WC-type MoP by DFT-r2SCAN → elastic modulus C13 152.6 GPa, elastic modulus C33 514.7 GPa, elastic modulus C44 174.4 GPa, ν_H 0.237, isotropic aggregate V_P 7.631 km s⁻¹, aggregate shear-wave velocity V_S 4.480 km s⁻¹
Zr2WAu (space group Fm-3m) by EAM (force field) → isotropic aggregate V_P 4.102 km s⁻¹, aggregate shear-wave velocity V_S 1.514 km s⁻¹, Debye temperature from elastic constants 186.5 K
Pb₂SeTe (space group R3̄m) by r2SCANh → computed E_g (direct) 1.114 eV [lab value: PbSe0.5Te0.5 (alloy, Fm-3m): band gap 0.3 eV (300 K, optical gap)]
HfSeH₂ (space group R3̄m), -1% isotropic strain within the (0001) plane by r2SCAN+rVV10 → ΔE vs. the undeformed cell 2.186 meV per atom, average in-plane stress (σ_xx + σ_yy)/2 (tensile > 0) -2.694 GPa
Rb₂CsAs (space group Fm3̄m) by PBE0 → computed band gap 1.80 eV
AlInSc₂N₄ (space group C2/m) by DFT (LDA) → computed band gap 1.46 eV
YSF (space group Pnma), -1% isotropic strain within the (001) plane by DFT-r2SCAN → mean atomic volume 20.2 Å^3/atom [lab value: unstrained YSF (P63/mmc): volume 19.75 Å³/atom (diffraction)]
TaTe₂H (space group R3m) by rVV10 → mean atomic volume 21.4 Å^3/atom
GaAlSrB₂O₇ (space group R3), -1.5% isotropic strain within the (0001) plane by r2SCAN0 → computed E_g (direct) 7.271 eV, ΔE vs. the undeformed cell 3.748 meV per atom, average in-plane stress (σ_xx + σ_yy)/2 (tensile > 0) -2.839 GPa
Mg8SeSTe6 (space group Pm) by DFT-PBEsol → mean atomic volume 30.8 Å^3/atom
Ga₅PdSc (space group P4/mmm) by DFT-PBEsol → ΔE_f -0.52 eV per atom
hexagonal WSi2 (space group P6222) by N12 → min. optical phonon freq. at Γ (imag. as negative) 139.5 cm⁻¹
Ga₂MnBaGe (space group P4/mmm), (100)-plane biaxial strain: +2.4%, cell clamped out of plane by DFT-PBEsol (remark: without LO-TO splitting) → highest phonon wavenumber at q = 0 (without LO–TO splitting) 324 cm⁻¹
BiSnO₂Br (space group I4mm) by rev-vdW-DF2 → m_e* 0.28 m0
Li₂PtSc (space group P4/mmm), under 10 GPa by DFT-r2SCAN → min. optical phonon freq. at Γ (imag. as negative) 107.4 cm⁻¹
ErHBr₂ (space group P6₃/mmc) by LDA+U → highest spin magnetic moment among all atomic sites 2.955 μ_B
Cd2Be2STe3 (space group P3m1) by DFT-PBEsol (remark: without LO-TO splitting) → highest phonon wavenumber at q = 0 (without LO–TO splitting) 499 cm⁻¹
YSc2In3Te6 (space group C2/m) by DFT-PBEsol → bulk modulus B_0 35 GPa
AgBO₂ (space group Cc) by DFT-r2SCAN → ΔE_f -1.62 eV per atom
Hg₄PbSe₅ (space group Imm2), in the PbHg₄S₅ lattice by DFT-HSE06 → mean NN distance 2.583 Å, ⟨d⟩ from the Se site to its 4 NNs 2.660 Å
TaBa₂KO₅ (space group Immm) by r2SCAN+D3(BJ)-ATM (remark: doubtful: it includes the strain energy of another functional's geometry) → ΔE_f -2.95 eV per atom
C (space group R3̄m) by vdW-DF-C09 → mean atomic volume 8.7 Å^3/atom [lab value: C (Fd-3m): volume 5.67 Å³/atom (323 K, diffraction)]
Ir₂CaSiGe (space group I4mm), +2% isotropic strain within the (100) plane by DFT-r2SCAN → min. optical phonon freq. at Γ (imag. as negative) 118.2 cm⁻¹
In₃Co₃Ir₃HfLu₂ (space group Imm2) by PET-OMat-S (machine-learned potential) (remark: not the ground state) → aggregate shear-wave velocity V_S 2.089 km s⁻¹, Debye temperature from elastic constants 271.6 K
α-quartz GeO2 (space group P3121), +3% biaxial strain in the (0001) plane by SG4 → min. optical phonon freq. at Γ (imag. as negative) 102.9 cm⁻¹, direction-averaged optical dielectric constant 3.030, orientationally averaged refractive index in the long-wavelength limit 1.741, optical birefringence (extraordinary minus ordinary) 0.013 [lab value: unstrained GeO2 (P42/mnm): electronic permittivity 4.1 (in the basal plane); unstrained GeO2 (hexagonal, P3121): size of the birefringence 0.04; unstrained GeO2 (quartz, P3121): refractive index 1.735]
TeSbBr (space group P3m1), in the TeAsBr lattice by PET-OMat-S+D3(BJ) (machine-learned potential) (remark: without LO-TO splitting) → highest phonon wavenumber at q = 0 (without LO–TO splitting) 215 cm⁻¹
hexagonal antiperovskite Ba₃NBi by r2SCAN+SOC → mean atomic volume 34.4 Å^3/atom
MgSrNI (space group P6₃mc) by DFT-PBEsol → min. optical phonon freq. at Γ (imag. as negative) 34.36 cm⁻¹, direction-averaged optical dielectric constant 6.384, orientationally averaged refractive index in the long-wavelength limit 2.527
AsSBr (space group P2₁/m) by DFT (LDA) → computed E_g (direct) 1.239 eV
W₂BiAgO₈ (space group I4̄) by WC → mean atomic volume 13.4 Å^3/atom
PdPtSe₄ (space group C2/m), -1.5% isotropic strain within the (100) plane by rVV10 → mean atomic volume 21.2 Å^3/atom
Pt₂NbTi₃ (space group P4/mmm) by DFT-r2SCAN → mean atomic volume 16.1 Å^3/atom